{"formula": "hexagonal ScSbSe2Te2", "sg": "P-6m2, no. 187", "xc": "PBE+D3(BJ)", "density ρ [g cm⁻³]": 6.012, "nearest-neighbor distance averaged over all atoms [Å]": 2.864, "unit-cell parameter a [Å]": 3.875, "unit-cell parameter c [Å]": 12.32, "average nearest-neighbor distance at the 6-coordinate Sb site [Å]": 3.029}
{"formula": "LaBiV2O8", "sg": "I-4m2", "xc": "DFT (PBEsol)", "density ρ [g cm⁻³]": 5.473, "nearest-neighbor distance averaged over all atoms [Å]": 1.833, "unit-cell parameter a [Å]": 7.369, "unit-cell parameter c [Å]": 6.457, "average nearest-neighbor distance at the 8-coordinate Bi site [Å]": 2.454}
{"formula": "MnFe", "sg": "P4/mmm", "xc": "DFT (PBE)", "remark": "doubtful", "density ρ [g cm⁻³]": 8.794, "nearest-neighbor distance averaged over all atoms [Å]": 2.452, "unit-cell parameter a [Å]": 2.452, "unit-cell parameter c [Å]": 3.478, "average nearest-neighbor distance at the 12-coordinate Fe site [Å]": 2.455}
{"formula": "orthorhombic ZrS2", "sg": "Pca21, no. 29", "xc": "DFT (PBEsol)", "density ρ [g cm⁻³]": 4.423, "nearest-neighbor distance averaged over all atoms [Å]": 2.514, "unit-cell parameter a [Å]": 6.376, "cell parameter along the b axis [Å]": 6.014, "unit-cell parameter c [Å]": 6.084, "minimum Zr–neighbor distance d_min [Å]": 2.469, "experiment": "ZrS2 (hexagonal, P-3m1): density = 3.82 g/cm³ (298 K)"}
{"formula": "rhombohedral RuCo2PdSi8", "sg": "R3m, no. 160", "xc": "DFT (PBE)", "density ρ [g cm⁻³]": 5.359, "nearest-neighbor distance averaged over all atoms [Å]": 2.344, "unit-cell parameter a [Å]": 3.844, "unit-cell parameter c [Å]": 39.96, "average nearest-neighbor distance at the 8-coordinate Pd site [Å]": 2.512}
{"formula": "MgZnTe2", "sg": "R-3m", "xc": "r2SCAN meta-GGA", "density ρ [g cm⁻³]": 5.729, "nearest-neighbor distance averaged over all atoms [Å]": 2.905, "unit-cell parameter a [Å]": 4.126, "average nearest-neighbor distance at the 6-coordinate Mg site [Å]": 2.963}
{"formula": "trigonal SnSi2", "sg": "P3m1, no. 156", "xc": "DFT (PBE)", "density ρ [g cm⁻³]": 3.828, "nearest-neighbor distance averaged over all atoms [Å]": 2.489, "unit-cell parameter a [Å]": 4.146, "unit-cell parameter c [Å]": 10.19, "average nearest-neighbor distance at the 4-coordinate Sn site [Å]": 2.585}
{"formula": "cubic Sn2ZrTiO6", "sg": "Fm-3m, no. 225", "xc": "r2SCAN meta-GGA", "density ρ [g cm⁻³]": 5.990, "nearest-neighbor distance averaged over all atoms [Å]": 2.145, "unit-cell parameter a [Å]": 8.062, "average nearest-neighbor distance at the 12-coordinate Sn site [Å]": 2.851}
{"formula": "cubic NiCo2Te4", "sg": "Fd-3m, no. 227", "xc": "DFT (PBEsol)", "density ρ [g cm⁻³]": 8.043, "nearest-neighbor distance averaged over all atoms [Å]": 2.447, "unit-cell parameter a [Å]": 10.43, "average nearest-neighbor distance at the 4-coordinate Te site [Å]": 2.493}
{"formula": "cubic W6PtAl", "sg": "Pm-3, no. 200", "case": "biaxially strained by +1.5% in the (001) plane", "xc": "DFT (PBE)", "density ρ [g cm⁻³]": 16.99, "nearest-neighbor distance averaged over all atoms [Å]": 2.572, "shortest center-to-vertex distance in the W coordination polyhedron [Å]": 2.459, "longest W bond length in the first coordination shell [Å]": 3.111, "lattice strain perpendicular to the (001) planes [%]": -0.708}
{"formula": "tetragonal BaPd2P2", "sg": "P4/mmm, no. 123", "xc": "DFT (PBEsol)", "density ρ [g cm⁻³]": 6.817, "nearest-neighbor distance averaged over all atoms [Å]": 2.624, "unit-cell parameter a [Å]": 4.234, "unit-cell parameter c [Å]": 5.599, "average nearest-neighbor distance at the 6-coordinate P site [Å]": 2.560, "experiment": "a = 4.256, c = 5.647 Å (CeMg2Si2 type, powder)"}
{"formula": "rhombohedral SbB4As5", "sg": "R3m, no. 160", "xc": "DFT (PBEsol)", "density ρ [g cm⁻³]": 5.566, "nearest-neighbor distance averaged over all atoms [Å]": 2.114, "unit-cell parameter a [Å]": 3.337, "unit-cell parameter c [Å]": 50.08, "average nearest-neighbor distance at the 4-coordinate Sb site [Å]": 3.177}
{"formula": "orthorhombic HfNb3O8", "sg": "Immm, no. 71", "xc": "DFT (PBE)", "density ρ [g cm⁻³]": 6.644, "nearest-neighbor distance averaged over all atoms [Å]": 2.050, "unit-cell parameter a [Å]": 6.114, "cell parameter along the b axis [Å]": 6.866, "unit-cell parameter c [Å]": 6.968, "average nearest-neighbor distance at the 6-coordinate Nb site [Å]": 2.060}
{"formula": "Pt5SbSi", "sg": "P4/mmm", "xc": "DFT-LDA", "density ρ [g cm⁻³]": 16.98, "nearest-neighbor distance averaged over all atoms [Å]": 2.533, "unit-cell parameter a [Å]": 3.930, "unit-cell parameter c [Å]": 7.128, "average nearest-neighbor distance at the 12-coordinate Sb site [Å]": 2.856}
{"formula": "zinc-blende InSb", "sg": "F-43m, no. 216", "case": "+1% axial strain in the [110] direction", "xc": "DFT (PBE)", "density ρ [g cm⁻³]": 5.353, "nearest-neighbor distance averaged over all atoms [Å]": 2.874, "shortest center-to-vertex distance in the Sb coordination polyhedron [Å]": 2.874, "longest Sb bond length in the first coordination shell [Å]": 2.882, "average transverse strain [%]": -0.271, "experiment": "unstrained InSb (cubic, F-43m): density = 5.775 g/cm³ (300 K)"}
{"formula": "Zr3S2Se4", "sg": "P-3m1", "xc": "r2SCAN+D3(BJ)", "density ρ [g cm⁻³]": 4.909, "nearest-neighbor distance averaged over all atoms [Å]": 2.647, "unit-cell parameter a [Å]": 3.747, "unit-cell parameter c [Å]": 18.18, "average nearest-neighbor distance at the 6-coordinate Zr site [Å]": 2.647}
{"formula": "polar orthorhombic HfO2", "sg": "Pca21, no. 29", "xc": "DFT (PBE)", "density ρ [g cm⁻³]": 10.35, "nearest-neighbor distance averaged over all atoms [Å]": 2.068, "unit-cell parameter a [Å]": 5.268, "cell parameter along the b axis [Å]": 5.048, "unit-cell parameter c [Å]": 5.079, "average nearest-neighbor distance at the 7-coordinate Hf site [Å]": 2.156, "experiment": "HfO2 (phase not stated): density = 10.2 g/cm³"}
{"formula": "orthorhombic perovskite KNbO3", "case": "initial symmetry Pm", "xc": "DFT (PBE)", "density ρ [g cm⁻³]": 4.452, "nearest-neighbor distance averaged over all atoms [Å]": 2.076, "unit-cell parameter a [Å]": 3.983, "cell parameter along the b axis [Å]": 5.789, "unit-cell parameter c [Å]": 5.824, "minimum Nb–neighbor distance d_min [Å]": 1.871, "experiment": "density = 4630 kg/m³ (single crystal), a = 4.007 Å (perovskite, on the paper's own axes)"}
{"formula": "alpha-Mg3Bi2", "xc": "DFT (PBEsol)", "density ρ [g cm⁻³]": 5.906, "nearest-neighbor distance averaged over all atoms [Å]": 2.959, "unit-cell parameter a [Å]": 4.662, "unit-cell parameter c [Å]": 7.333, "average nearest-neighbor distance at the 7-coordinate Bi site [Å]": 3.021, "experiment": "density = 5.945 g/cm³ (298 K), a = 4.67, c = 7.4 Å (anti-La2O3 type (D5_2))"}
{"formula": "tetragonal Pt2IrIn", "sg": "P4/mmm, no. 123", "xc": "DFT (PBEsol)", "density ρ [g cm⁻³]": 18.47, "nearest-neighbor distance averaged over all atoms [Å]": 2.776, "unit-cell parameter a [Å]": 3.926, "unit-cell parameter c [Å]": 4.066, "average nearest-neighbor distance at the 12-coordinate Ir site [Å]": 2.810}
{"formula": "hexagonal TaVN2", "sg": "P-6m2, no. 187", "xc": "DFT (PBE)", "density ρ [g cm⁻³]": 10.95, "nearest-neighbor distance averaged over all atoms [Å]": 2.134, "unit-cell parameter a [Å]": 2.866, "unit-cell parameter c [Å]": 5.540, "average nearest-neighbor distance at the 6-coordinate V site [Å]": 2.109}
{"formula": "zinc-blende CdTe", "sg": "F-43m", "xc": "DFT (PBEsol)", "density ρ [g cm⁻³]": 5.822, "nearest-neighbor distance averaged over all atoms [Å]": 2.812, "unit-cell parameter a [Å]": 6.494, "average nearest-neighbor distance at the 4-coordinate Te site [Å]": 2.812, "experiment": "density = 5.87 g/cm³ (zincblende), a = 6.481 Å (zincblende, 298 K)"}
{"formula": "tetragonal ScMn2AlC", "sg": "P4/mmm, no. 123", "case": "ferromagnetic (110) sheets with alternating magnetization", "xc": "DFT (PBEsol)", "density ρ [g cm⁻³]": 5.047, "nearest-neighbor distance averaged over all atoms [Å]": 2.125}
{"formula": "cubic Mn3NiN", "sg": "Pm-3m, no. 221", "xc": "DFT (PBEsol)", "density ρ [g cm⁻³]": 7.605, "nearest-neighbor distance averaged over all atoms [Å]": 2.019, "unit-cell parameter a [Å]": 3.729, "average nearest-neighbor distance at the 2-coordinate Mn site [Å]": 1.865, "experiment": "a = 3.886 Å (295 K)"}